Compound & Symmetry & System & Functional & Remark & Result & measured \\
\hline
orthorhombic CaAuAgGe$_2$ & F222 & - & r²SCAN & - & density of states N(E) averaged over approximately E$_F$ ± 0.4 eV 0.294 states/eV per atom & - \\
monoclinic Ba$_2$PbGe & C2 & - & r²SCAN & - & density of states N(E) averaged over approximately E$_F$ ± 0.4 eV 0.398 states/eV per atom; highest zone-center phonon frequency of the computed cell 143.1 cm^-1 & - \\
rhombohedral Ba$_2$CaSi$_6$ & R$\bar{3}$ & - & GGA-PBEsol & - & density of states N(E) averaged over approximately E$_F$ ± 0.4 eV 0.278 states/eV per atom; Hill-averaged shear modulus G$_H$ 37.74 GPa; modulus of elasticity (Hill average) 93.42 GPa; highest zone-center phonon frequency of the computed cell 418.4 cm^-1; mixing enthalpy with respect to P$\bar{3}$m1 BaSi$_2$ and P$\bar{3}$m1 CaSi$_2$ 14.14 meV atom⁻¹; Poisson's ratio (Voigt–Reuss–Hill average) 0.238 & - \\
cubic Mg$_3$CuO$_4$ & Pm$\bar{3}$m & - & r2SCAN+rVV10 & - & density of states N(E) averaged over approximately E$_F$ ± 0.4 eV 0.168 states/eV per atom & - \\
Sc3SnC & Pm-3m & - & DFT-LDA & - & density of states N(E) averaged over approximately E$_F$ ± 0.4 eV 0.444 states/eV per atom & - \\
monoclinic Ag$_4$Br$_2$I$_5$Cl & Cm & - & PBEsol+D3(BJ) & - & density of states N(E) averaged over approximately E$_F$ ± 0.4 eV 0.542 states/eV per atom & - \\
orthorhombic NbMo$_2$Al$_9$ & Fmmm & - & r²SCAN & - & density of states N(E) averaged over approximately E$_F$ ± 0.4 eV 0.388 states/eV per atom; highest zone-center phonon frequency of the computed cell 408.3 cm^-1 & - \\
L10 CoPt & P4/mmm & - & optB86b-vdW & - & density of states N(E) averaged over approximately E$_F$ ± 0.4 eV 1.224 states/eV per atom; spin polarization P close to the Fermi level -54.11 %; maximum local spin moment 1.819 Bohr magnetons & ordered moment = 1.7 μB (for Co, on a powder) \\
MgCd5Pt4Au2 & I4/mmm & - & GGA-PBEsol & - & density of states N(E) averaged over approximately E$_F$ ± 0.4 eV 0.276 states/eV per atom; Hill-averaged shear modulus G$_H$ 39.07 GPa; modulus of elasticity (Hill average) 107.4 GPa; highest zone-center phonon frequency of the computed cell 270.6 cm^-1; mixing enthalpy with respect to P4/mmm Mg$_3$Pt$_2$Au and P4/mmm Cd$_3$Pt$_2$Au -8.409 meV atom⁻¹; Poisson's ratio (Voigt–Reuss–Hill average) 0.374 & - \\
monoclinic TaNbPt$_2$S$_6$Se$_2$ & Cm & (001) plane strained biaxially by -3% & HSE06+D3(BJ) & - & density of states N(E) averaged over approximately E$_F$ ± 0.4 eV 0.232 states/eV per atom; energy difference ΔE with respect to the unstrained lattice 15.28 meV atom⁻¹; mean in-plane stress (negative in compression) -4.656 GPa & - \\
monoclinic Sn$_2$S$_3$ (tin sesquisulfide) & C2/m & - & r2SCAN+rVV10 & - & density of states N(E) averaged over approximately E$_F$ ± 0.4 eV 0.312 states/eV per atom; highest zone-center phonon frequency of the computed cell 297.1 cm^-1 & - \\
monoclinic CaIn$_2$Bi & C2/m & - & SOGGA & - & density of states N(E) averaged over approximately E$_F$ ± 0.4 eV 0.445 states/eV per atom & - \\
Ba2Sr3Pt & C2/m & - & GGA-PBEsol & doubtful: it relaxed to a cell whose proportions differ from the given one's by over 8% & density of states N(E) averaged over approximately E$_F$ ± 0.4 eV 1.006 states/eV per atom; highest zone-center phonon frequency of the computed cell 149.0 cm^-1 & - \\
V4SiGe3 & R3 & - & HSE & - & density of states N(E) averaged over approximately E$_F$ ± 0.4 eV 0.383 states/eV per atom; Hill-averaged shear modulus G$_H$ 55.13 GPa; modulus of elasticity (Hill average) 150.3 GPa; highest zone-center phonon frequency of the computed cell 440.8 cm^-1; mixing enthalpy with respect to P213 VGe and P213 VSi 7.143 meV atom⁻¹; Poisson's ratio (Voigt–Reuss–Hill average) 0.363 & - \\
Ni2PtAg3Bi6 & R-3 & +0.5% biaxial strain in the (0001) plane & r²SCAN & - & density of states N(E) averaged over approximately E$_F$ ± 0.4 eV 0.379 states/eV per atom; energy difference ΔE with respect to the unstrained lattice 0.463 meV atom⁻¹; mean in-plane stress (negative in compression) 0.576 GPa & - \\
monoclinic BaSrCa$_2$Au$_4$Ag$_4$ & C2/m & - & vdW-DF-cx & - & density of states N(E) averaged over approximately E$_F$ ± 0.4 eV 0.351 states/eV per atom & - \\
monoclinic Zn$_7$Se$_2$Te$_5$ & C2/m & - & AM05 & - & density of states N(E) averaged over approximately E$_F$ ± 0.4 eV 0.192 states/eV per atom & - \\
monoclinic Y$_2$CoRh$_2$Ge & C2/m & - & DFT-LDA & - & density of states N(E) averaged over approximately E$_F$ ± 0.4 eV 0.754 states/eV per atom & - \\
trigonal Ti$_5$S$_2$Se$_6$Te$_2$ & P3m1 & (0001) plane strained biaxially by +1% & r2SCAN+rVV10 & - & density of states N(E) averaged over approximately E$_F$ ± 0.4 eV 0.380 states/eV per atom; energy difference ΔE with respect to the unstrained lattice 1.828 meV atom⁻¹; mean in-plane stress (negative in compression) 1.253 GPa & - \\
hexagonal W$_3$Te$_4$ & P6$_3$/m & - & vdW-DF3-opt2 & - & density of states N(E) averaged over approximately E$_F$ ± 0.4 eV 0.579 states/eV per atom & - \\
orthorhombic Ta$_2$NbV$_3$Mn$_6$ & Cmmm & (010) plane strained biaxially by +3% & HSE12 & - & density of states N(E) averaged over approximately E$_F$ ± 0.4 eV 0.179 states/eV per atom; energy difference ΔE with respect to the unstrained lattice 32.60 meV atom⁻¹; mean in-plane stress (negative in compression) 13.05 GPa & - \\
monoclinic La$_6$Ge$_2$SeS$_3$ & C2 & - & HSE & - & density of states N(E) averaged over approximately E$_F$ ± 0.4 eV 0.279 states/eV per atom; mixing enthalpy with respect to Immm La$_3$GeSe$_2$ and Immm La$_3$GeS$_2$ 2.841 meV atom⁻¹ & - \\
MgZn3Zr4Rh4 & I4mm & -1.6% uniaxial strain along [001] & HSE12s & - & density of states N(E) averaged over approximately E$_F$ ± 0.4 eV 0.483 states/eV per atom; energy difference ΔE with respect to the unstrained lattice 1.595 meV atom⁻¹; uniaxial tensile stress (negative in compression) -2.082 GPa & - \\
monoclinic Hf$_2$SnSe$_4$Te$_2$ & C2/m & - & rVV10 & - & density of states N(E) averaged over approximately E$_F$ ± 0.4 eV 0.359 states/eV per atom; Hill-averaged shear modulus G$_H$ 12.73 GPa; modulus of elasticity (Hill average) 33.57 GPa; highest zone-center phonon frequency of the computed cell 202.5 cm^-1; Poisson's ratio (Voigt–Reuss–Hill average) 0.319 & - \\